Calculated properties

Calculations on tetragonal Pd3Sc2Mg in #123 (P = 10 GPa) with r²SCAN yield a volume of 16.0 A^3/atom.
With r2SCAN+SOC, we obtain for tetragonal CuCdBaAs2 in #119 an electronic density of states near the Fermi level (within about 0.2 eV) of 0.432 states/eV per atom.
Calculations on orthorhombic Sr3BaSbBr5 in #44 with r2SCAN+D4 yield a calculated band-gap energy of 1.75 eV.
With GGA-PBEsol, we obtain for Cs2AgInCl6 double perovskite in Fm-3m (remark: without LO-TO splitting) a top zone-centre optical mode of 276 cm^-1. Experiment gives Cs2AgInCl6 (Fm-3m) a highest zone-centre phonon of 298 cm⁻¹ (powder, Raman spectroscopy).
With GGA-PBEsol, we obtain for LuAu2GaS4 in I-4 a volume of 22.4 A^3/atom.
Calculations on orthorhombic CaSrBa2S4 in #65 with r2SCAN+rVV10 (remark: doubtful: it includes the strain energy of another functional's geometry) yield a formation energy of -2.43 eV per atom.
Calculations on rhombohedral Zn2KBS3Cl2 in #155 with DFT-LDA yield a volume of 21.6 A^3/atom.
Calculations on trigonal Hg5CdTe6 in #156 (+0.8% uniaxial deformation along [0001]) with CHGNet 0.3.0 (machine-learned potential) yield a volume of 36.8 A^3/atom.
With WC, we obtain for orthorhombic MgK2Te2 in #72 (using the K2CdTe2 cell parameters) a calculated band-gap energy of 2.10 eV.
With MACE-MPA-0+D3(BJ) (machine-learned potential), we obtain for cubic Zn3BeS4 in #215 a GH of 38.48 GPa, a Young's modulus (Voigt–Reuss–Hill average) of 100.5 GPa, a C11 of 115.0 GPa, a C12 of 71.39 GPa, a C44 of 56.26 GPa and a ν_VRH of 0.305.
With PET-MAD-S 1.6 (machine-learned potential), we obtain for orthorhombic ordered Si0.5Sn0.5 in #45 (remark: metallic, and in good metals electrons carry most of the heat; the lattice part leaves out scattering by electrons, so may be too high) a lattice thermal conductivity at 300 K, averaged over x, y and z of 9.194 W m⁻¹ K⁻¹ and a mean κ_lat of the monoisotopic crystal at T = 300 K of 9.592 W m⁻¹ K⁻¹.
Calculations on rhombohedral NbCoO3 in #148 with SCAN+rVV10 (remark: not the ground state; doubtful: it includes the strain energy of another functional's geometry) yield a formation energy of -2.24 eV per atom.
Calculations on cubic SnCuPdSc in #216 with TM yield a formation energy of -0.67 eV per atom.
With r²SCAN, we obtain for cubic In4CdMgO8 in #216 a lowest zone-center optical phonon frequency (negative if imaginary) of 85.10 cm^-1, a lattice thermal conductivity at 300 K, averaged over x, y and z of 14.13 W m⁻¹ K⁻¹ and a mean κ_lat of the monoisotopic crystal at T = 300 K of 14.23 W m⁻¹ K⁻¹.
With optB88-vdW, we obtain for rhombohedral AgCaSeCl in #166 (+1.5% equibiaxial strain in (0001)) (remark: doubtful: it relaxed to a cell whose proportions differ from the given one's by over 8%) a volume of 24.1 A^3/atom.
Calculations on hexagonal Y2O in #186 with HSE yield a volume of 20.5 A^3/atom.